Simulation summary

r2SCAN+SOC run on SrB2PtO6 (space group R-3, #148) finished: calculated band-gap energy = 2.7 eV
PBEsol run on CaMoN2 (space group P63/mmc, #194) (remark: without LO-TO splitting) finished: highest-frequency Γ mode without LO–TO splitting = 765 cm-1
MACE-MPA-0 (machine-learned potential) run on NiSi2 (space group Fm-3m), +3.6% biaxial strain in the (111) plane finished: lowest zone-centre optic mode frequency (negative when imaginary) = 227.4 cm-1
PBEsol run on ordered Sn0.375Ge0.375Si0.25 (space group Pmm2, #25) finished: heat of formation = 0.1 eV per atom
DD-r2SCANH run on HfAuGa (space group F-43m, #216) finished: calculated band-gap energy = 0.9 eV
PET-OMAD-S (machine-learned potential) run on fcc copper, +2% strain along [001], no Poisson relaxation finished: E_strained − E_unstrained = 2.591 meV per atom, uniaxial normal stress (compression negative) = 3.579 GPa
PBEsol run on TeSe2 (space group P41212, #92) finished: calculated band-gap energy = 0.2 eV
LDA run on MgGeO3 (space group P21/m), +3.6% biaxial strain in the (001) plane, other dimensions held (remark: doubtful: the cell isn't fully relaxed) finished: mean in-plane normal stress in the tension-positive convention = 9.750 GPa
PET-MAD-S 1.6 (machine-learned potential) run on K2TlInCl8 (space group I-4, #82) finished: cell volume per atom = 31 A^3/atom
HSE06 run on scandium(III) selenide (Sc2Se3) (space group Pnma, #62), biaxial ε∥ = +4.5%, (001) plane finished: calculated band-gap energy = 1.0 eV; vs lab value: unstrained Sc2Se3 (Fddd): band gap 2.13 eV
r2SCAN run on ordered Zn0.5Hg0.5Te (space group P-4m2, #115) finished: lowest zone-centre optic mode frequency (negative when imaginary) = 29.43 cm-1, isotropic average of the lattice thermal conductivity tensor at 300 K = 1.843 W/mK, lattice contribution to the c-axis thermal conductivity at 300 K = 1.432 W/mK, isotopically pure lattice thermal conductivity κ_pure at 300 K, averaged over x, y and z = 1.859 W/mK
r2SCAN run on Ag2AuIn (space group P4/mmm, #123) finished: lowest zone-centre optic mode frequency (negative when imaginary) = 67.81 cm-1, phonon-limited basal-plane resistivity at 300 K = 6.358 μΩ cm, c-axis resistivity due to electron-phonon scattering at 300 K = 7.218 μΩ cm, EPC constant λ = 0.411, electronic mean free path at T = 300 K = 14.78 nm
r2SCAN run on MgHgBe2Te4 (space group P3m1, #156) finished: hole effective mass (harmonic mean over directions) = 0.297 m_0
PET-MAD-S 1.6 (machine-learned potential) run on Ni2AuCd (space group P4/mmm, #123) finished: cell volume per atom = 14 A^3/atom
r2SCAN run on tellurium dioxide (TeO2) (space group Fdd2, #43) (remark: without LO-TO splitting) finished: highest-frequency Γ mode without LO–TO splitting = 757 cm-1; vs lab value: TeO2 (alpha-TeO2 tetragonal, P41212): highest zone-centre phonon 784 cm⁻¹ (single crystal, polarized Raman)
r2SCAN run on Sn2GeSi (space group R3m), +3% biaxial strain in the (0001) plane finished: lattice strain Δd/d0 of the (0001) planes = -1.207 %